LiRhSc2 in No. 225
functional: r²SCAN
lowest ω_opt(Γ) (< 0 if imaginary): 147.4 cm^-1

Sr2ZrRuO6 in No. 87, under biaxial strain of +1.2% in the (001) plane
functional: PBEsol
atomic volume: 13 Å3/atom

Tl3SbTe3 in No. 160
functional: PBE
electron effective mass m*: 0.20 m0

GaAl2PAs2 in I-4m2
functional: PET-MAD-S 1.6 (machine-learned potential)
lowest ω_opt(Γ) (< 0 if imaginary): 87.92 cm^-1

γ′-trinickel aluminide in No. 221
functional: PET-OMat-S (machine-learned potential)
atomic volume: 11 Å3/atom

2H-tungsten ditelluride
functional: HSE06@PBE
calculated VBM–CBM gap: 1.2 eV
experiment: WTe2 (1T' monolayer, Pmn21): band gap = 0.06 eV (monolayer, film, doped, ARPES)

HfNbTi2Si4 in No. 47, under biaxial strain of +2% in the (001) plane, other dimensions fixed
functional: PBEsol
remark: doubtful
ΔE vs. the undeformed cell: 10.07 meV atom⁻¹

RuCo2 in No. 12
functional: MACE-MPA-0 (machine-learned potential)
enthalpy of formation: 0.2 eV atom⁻¹

Li2MnV3O8 in No. 186, +1.5% [1-100]/[0001] shear strain
functional: PBE
magnetic moment per atom: 0.6 Bohr magnetons per atom

ordered Sc0.6Al0.4N in No. 12, under biaxial strain of -1.5% in the (100) plane
functional: PBEsol
ΔE vs. the undeformed cell: 7.441 meV atom⁻¹
avg. in-plane stress (+ = tension): -7.799 GPa

tin dioxide in No. 154
functional: SevenNet-0+D3(BJ) (machine-learned potential)
enthalpy of formation: -1.4 eV atom⁻¹
experiment: SnO2 (tetragonal, P42/mnm): formation enthalpy = -577.6 kJ/mol (298.15 K)

Sr5ScMn2O10 in No. 139
functional: PBE+U
atomic volume: 14 Å3/atom

ordered HgS0.5Se0.5 in No. 115, uniaxial strain ε = +0.5% along [001]
functional: Stillinger-Weber (force field)
atomic volume: 27 Å3/atom

Au3Ag2Cu2Sn2 in No. 156
functional: MACE-MPA-0 (machine-learned potential)
atomic volume: 18 Å3/atom

WTi3O8 in No. 21
functional: SevenNet-0 (machine-learned potential)
remark: without LO-TO splitting
ω_max(Γ): 672 cm^-1

Ti3VO8 in No. 12
functional: SCAN
magnetic moment per atom: 0.1 Bohr magnetons per atom

MgSiN2 in R-3m
functional: PBE+D3(BJ)
remark: doubtful: it includes the strain energy of another functional's geometry
energy per atom referenced to the Pna21 structure: 198.7 meV atom⁻¹

Ba3ZrTi2O9 in Amm2, -1% biaxial strain in the (001) plane
functional: HSE06+D3(BJ)-ATM
calculated VBM–CBM gap: 3.6 eV

marcasite-type osmium diphosphide, uniaxial strain ∥ [010]: +1.6%, transverse dimensions constant
functional: PBE
lowest ω_opt(Γ) (< 0 if imaginary): 149.4 cm^-1

VNbO4 in No. 60
functional: SCAN
magnetic moment per atom: 0.3 Bohr magnetons per atom

ordered Ge0.5Sn2.5N4 in No. 216, uniaxial strain ε = -3% along [001]
functional: HSE06@PBE
calculated Eg (direct): 1.492 eV

CuAu-ordered Ga0.5Al0.5N
functional: LDA
enthalpy of formation: -1.3 eV atom⁻¹

Bi3Te2Se in P3m1, -3% uniaxial strain along [1-100]
functional: PBE+D3(BJ)
cell length a: 4.262 Å
lattice constant c: 23.64 Å
density: 8.424 g/cc
mean nearest-neighbor separation: 3.029 Å
minimum first-shell distance around Se: 2.895 Å
largest Se–ligand distance in the first coordination shell: 3.097 Å

CaPd5 in No. 191
functional: MACE-MPA-0 (machine-learned potential)
bulk modulus K: 104 GPa

Pb2HfZrO6 in No. 123
functional: r²SCAN
atomic volume: 14 Å3/atom

Ta2TiCo9 in No. 164, uniaxial strain ε = -1.2% along [0001]
functional: PBE
D(E) averaged from about 0.4 eV below to about 0.4 eV above EF: 1.189 states/eV per atom
ΔE vs. the undeformed cell: 2.215 meV atom⁻¹
applied uniaxial stress (σ > 0 for tension): -5.009 GPa

L10 FePd in P4/mmm, at 10 GPa
functional: PBE
atomic volume: 13 Å3/atom

InGaAlP3 in No. 156
functional: BLYP
atomic volume: 24 Å3/atom

LaZn3C2 in P6/mmm
functional: PBE
enthalpy of formation: 0.6 eV atom⁻¹

RbNaMgF4 in No. 123
functional: LAK
calculated VBM–CBM gap: 5.6 eV

PdAsSe in Immm, at 10 GPa
functional: PBE+D3(BJ)
atomic volume: 17 Å3/atom
experiment: PdAsSe (P213) at ambient pressure: volume = 18.87 Å³/atom (diffraction)

HFeO2 in P-1
functional: revTPSS
remark: doubtful
electron effective mass m*: 6.27 m0